Simulation summary

According to DFT (PBE), Lu2Ni3Si5 in Ibam (-1% uniaxial strain along [010]) has a lattice parameter a of 9.604 Å, a b lattice parameter of 10.84 Å, a c-axis lattice parameter of 5.626 Å, a density of 7.556 g/cm³, an average nearest-neighbor distance of 2.380 Å and a shortest Si–neighbor distance in the first coordination shell of 2.242 Å. As measured, Lu2Ni3Si5 (Ibam) has a = 9.604, b = 11.014, c = 5.512 Å (powder, X-ray diffraction, on the paper's own axes). At the r2SCAN meta-GGA level, rhombohedral VTiCN in R3m (uniaxially strained by +2.4% along [0001], zero transverse strain) shows a N(E) within ~0.2 eV of E_F of 0.422 states/eV per atom, an average Fermi velocity of 4.175 10⁵ m/s, an elastic strain energy of 8.941 meV/atom and a longitudinal stress in uniaxial tension (+) or compression (−) of 13.21 GPa.